DFT results

We ran DFT (PBEsol) on a (1 0 0) slab of AgYSrSe3 (space group P2_1/m) (t_film = 8.0 Å) and found that its E_vac − E_VBM is 5.4 eV.
We ran TASK on a (0 1 0) slab of Al4GaP4As (space group Cm) (t_film = 3.9 Å) and found that its E_vac − E_VBM is 6.2 eV.
We ran HISS on a (1 1 0) slab of ordered Rb0.8K0.2F (space group I4/m) (t_film = 12.4 Å) and found that its E_vac − E_VBM is 7.7 eV.
We ran DFT (PBEsol) on a (1 1 0) slab of Al2GaP3 (space group C222_1) (t_film = 10.4 Å) and found that its E_vac − E_VBM is 5.5 eV.
When a (1 1 0) slab of cadmium polonide (space group F-43m) (t_film = 7.1 Å) is calculated with DFT-LDA, the E_vac − E_VBM is 5.1 eV.
When the (100) surface of Ga4NPAs2 (space group I-42m) (5.3 Å film) is calculated with AM05, the E_vac − E_VBM is 4.7 eV.
As measured, CuBaSeF (P4/nmm) has an ionisation energy of 5.17 eV (film, XPS/UPS). When a (1 0 0) slab of CuBaSeF (space group P4/nmm) (t_film = 8.3 Å) is calculated with vdW-DF2, the E_vac − E_VBM is 3.8 eV.
When a (0 1 0) slab of In3NP2 (space group Imm2) (t_film = 11.9 Å) is calculated with r2SCAN meta-GGA, the E_vac − E_VBM is 5.4 eV.